Computed values

WC predicts that Ba2AlBiO6 in Fm-3m has a formation energy from the elements of -2.4 eV/atom.

r2SCAN predicts that Hg3MgZn3Se7 in P1 has a volume per atom of 26 Å³ per atom.

HSE06 gives La2Ir in P-3m1 a mean density of states in a window of roughly ±0.2 eV centred on EF of 0.605 states/eV per atom and an average Fermi velocity of 5.213 10⁵ m/s.

PET-OMat-S (machine-learned potential) predicts that Zr2W2C3 in Imm2 has a formation energy from the elements of -0.4 eV/atom.

r2SCAN predicts that Ti3AsN2 in P6_3/mmc has a formation energy from the elements of -1.6 eV/atom.

HSE06 gives SrCaPt2Ga2 in P-3m1 a lowest optical phonon frequency at Γ (imaginary shown as negative) of 58.68 1/cm.

PBEsol gives Sc2FeRu in P4/mmm a magnetic moment per atom of 0.3 μB/atom.

HSE06 predicts that MoCrB2 in Amm2 has a mean density of states in a window of roughly ±0.2 eV centred on EF of 0.369 states/eV per atom and an average Fermi velocity of 5.703 10⁵ m/s.

PET-OMat-S (machine-learned potential) predicts that VMnGa in I4mm (-1.5% uniaxial strain along [001]) (remark: without LO-TO splitting) has a highest-frequency Γ mode without LO–TO splitting of 314 1/cm.

r2SCAN predicts that KLiMg2As2 in P4mm has a volume per atom of 25 Å³ per atom.

MACE-MPA-0 (machine-learned potential) predicts that KBaRu2O6 in Pmmm has a volume per atom of 13 Å³ per atom.

PBEsol predicts that Sr2MgAg in P4mm has a bulk modulus B of 24 GPa.

r2SCAN predicts that Co4MnFe3 in Im-3m has a formation energy from the elements of -0.2 eV/atom.

r²SCAN+SOC predicts that Cu2In4BiSbTe4 in C222 has a formation energy from the elements of -0.3 eV/atom.

PBEsol predicts that BaMgIn2 in Fm-3m has a formation energy from the elements of -0.3 eV/atom.

HISS gives CaYAu2Li2 in Cm a volume per atom of 22 Å³ per atom.

r2SCAN predicts that Ga2Y2BN5 in Imm2 has a lowest optical phonon frequency at Γ (imaginary shown as negative) of -591.8 1/cm.

LC-ωPBE gives Pb4SeTe3 in P4/mmm (under biaxial strain of +3% in the (110) plane, other dimensions fixed) a theoretical lowest direct bandgap of 4.788 eV.

PET-OMAD-S (machine-learned potential) gives 2H-SiC in P63mc (+3.6% shear strain between [11-20] and [1-100]) (remark: without LO-TO splitting) a highest-frequency Γ mode without LO–TO splitting of 842 1/cm. Measurements on unstrained SiC (3C (zinc blende), F-43m) find a highest zone-centre phonon of 797.5 cm⁻¹ (292 K, FTIR reflectance).

r²SCAN+D3(BJ)-ATM predicts that ZnBi2ZrO6 in R3 (remark: without LO-TO splitting) has a highest-frequency Γ mode without LO–TO splitting of 679 1/cm.

r2SCAN gives CaAgYZn in P4mm a volume per atom of 24 Å³ per atom.

WC predicts that YAuP2 in I-4m2 has a volume per atom of 20 Å³ per atom.

PET-MAD-S 1.6 (machine-learned potential) predicts that Sc4As3S in Cmmm has a lowest optical phonon frequency at Γ (imaginary shown as negative) of 101.7 1/cm.

r²SCAN+SOC predicts that HfTa2C2 in Immm has a mean density of states in a window of roughly ±0.2 eV centred on EF of 0.279 states/eV per atom.

PBEsol predicts that Al5AsSb4 in R3m (under 6 GPa pressure) has a theoretical E_gap of 0.6 eV.

r²SCAN+D4 predicts that GaAlO2 in R-3m has a mean density of states in a window of roughly ±0.2 eV centred on EF of 0.008 states/eV per atom.

PBEsol gives Hf2TiN in P6_3/mmc a volume per atom of 16 Å³ per atom.

r²SCAN+D3(BJ)-ATM predicts that ScZrAl in P4/nmm has a volume per atom of 21 Å³ per atom.

r2SCAN gives Cd2HgSe3 in Cc ((001)-plane biaxial strain: -1.5%) a strain energy per atom of 3.407 meV per atom and an average in-plane normal stress (+ tensile, − compressive) of -1.262 GPa.

SevenNet-l3i5 (machine-learned potential) predicts that ZnIn2TiO6 in R3 (-4.5% uniaxial strain along [0001], other dimensions held) has a strain energy per atom of 3.500 meV per atom and a uniaxial stress (+ tensile, − compressive) of -2.780 GPa.

N12 predicts that HfNbWC2 in R3m has a volume per atom of 13 Å³ per atom.

HSE06 predicts that Pt2AuZn3 in P4/mmm has a formation energy from the elements of -0.6 eV/atom.